As measured, HfSiO4 (I41/amd) has a static permittivity of 9.71 (powder, LCR meter at 1 MHz). At the GGA-PBEsol level, HfSiO₄ (space group P-42₁m, #113) shows a static dielectric constant of 31.
Experimentally, SiO2 (amorphous, fused silica) has a static permittivity of 3.78. At the GGA-PBE level, fluorite-type SiO₂ shows a static dielectric constant of 43.
According to GGA-PBEsol, AgNCO (space group R3m, #160) has a static dielectric constant of 7.
In the lab, AgCl (Fm-3m) shows a static permittivity of 11.2 (298 K, at 1 MHz). According to GGA-PBE, rock-salt AgCl (space group Fm-3m, #225) has a static dielectric constant of 15.